Calculated properties

Task: estimate the PBEsol result for B1 lead sulphide.
Answer: mean atomic volume 26 Å^3/atom
Experiment gives it a volume of 25.91 Å³/atom (150 K, diffraction).

Task: estimate the LDA result for SnSi$_2$O$_6$ (C222).
Answer: mean atomic volume 16 Å^3/atom

Q: What does PET-OMat-S (machine-learned potential) give for CoNi$_4$Si$_{10}$ (Immm) (+2.4% (001) biaxial strain)?
A: The mean atomic volume is 13 Å^3/atom.

Q: What does PBEsol give for FeCoPt (Imm2)?
A: The mean atomic volume is 12 Å^3/atom.

Q: What does GFN1-xTB (tight binding) give for InGa$_3$As$_4$ (P$\bar{4}$m2)?
A: The mean atomic volume is 24 Å^3/atom.

Q: What does PET-OMat-S (machine-learned potential) give for NbNi9Ga2 (P4/mmm) (+2% biaxial strain in the (001) plane)?
A: The mean atomic volume is 12 Å^3/atom.

Q: What does LDA give for Tl$_2$ZnCl$_4$ (thallium tetrachlorozincate) (P2$_1$) (remark: doubtful: it relaxed to a cell whose proportions differ from the given one's by over 8%)?
A: The mean atomic volume is 26 Å^3/atom.

Task: estimate the rev-vdW-DF2 result for AlBSb2 (Pmma).
Answer: mean atomic volume 26 Å^3/atom

Task: estimate the vdW-DF result for Nb$_3$W$_4$Mo (Cmm2) (+1% (001) biaxial strain).
Answer: mean atomic volume 17 Å^3/atom

Task: estimate the SevenNet-0 (machine-learned potential) result for alpha-quartz-type gallium orthoarsenate (-2.4% [11$\bar{2}$0] uniaxial strain).
Answer: mean atomic volume 14 Å^3/atom
Experiment gives unstrained GaAsO4 (P3121) a volume of 13.63 Å³/atom (293 K, diffraction).

Q: What does PBE give for NiSi$_3$P$_4$ (I$\bar{4}$2m) (pressure: 2 GPa)?
A: The mean atomic volume is 17 Å^3/atom.
Experiment gives NiSi3P4 (I-42m) at ambient pressure a volume of 17.22 Å³/atom (diffraction).

Q: What does PET-OMat-S (machine-learned potential) give for In3BP3Sb (P3m1)?
A: The mean atomic volume is 25 Å^3/atom.

Task: estimate the PBE result for Co$_2$Ni$_3$Cu$_2$ (R3m) (-1% (0001) biaxial strain).
Answer: mean atomic volume 11 Å^3/atom

Task: estimate the PBE+U result for Mn$_2$CrFe$_3$O$_8$ (R$\bar{3}$m).
Answer: mean atomic volume 11 Å^3/atom

Q: What does PET-OMAD-S (machine-learned potential) give for InGa2AlSb4 (R3m) (+1% biaxial strain in the (11-20) plane)?
A: The mean atomic volume is 31 Å^3/atom.

Task: estimate the PBEsol result for Cu$_2$PH (P$\bar{6}$m2) (pressure: 6 GPa).
Answer: mean atomic volume 13 Å^3/atom

Q: What does PET-OMat-S (machine-learned potential) give for V$_6$PtSi (Pm$\bar{3}$) (-1.5% (001) biaxial strain)?
A: The mean atomic volume is 13 Å^3/atom.

Task: estimate the MEAM (force field) result for MnNi$_3$ (P4/mmm) (+1.6% [001] uniaxial strain).
Answer: mean atomic volume 11 Å^3/atom
Measurements on unstrained MnNi3 (Pm-3m) find a volume of 11.60 Å³/atom (diffraction).

Task: estimate the PET-OMAD-S+D3(BJ) (machine-learned potential) result for ZrSi$_3$O$_8$ (P$\bar{4}$m2) (-1.5% (001) biaxial strain).
Answer: mean atomic volume 20 Å^3/atom

Task: estimate the PBE+D3(BJ) result for InAlN2 (P3m1).
Answer: mean atomic volume 13 Å^3/atom

Task: estimate the MACE-MPA-0 (machine-learned potential) result for MoSnSe$_4$ (Imma).
Answer: mean atomic volume 26 Å^3/atom

Q: What does PET-OMat-S (machine-learned potential) give for Co$_4$NiGe (P$\bar{6}$m2) (pressure: 2.5 GPa)?
A: The mean atomic volume is 11 Å^3/atom.

Q: What does PBE give for Cr$_4$MnBi$_2$ (I4/mcm)?
A: The mean atomic volume is 17 Å^3/atom.

Task: estimate the PET-OMat-S (machine-learned potential) result for Ta$_2$NbVO$_{10}$ (Pm) (-1.6% (001) biaxial strain).
Answer: mean atomic volume 14 Å^3/atom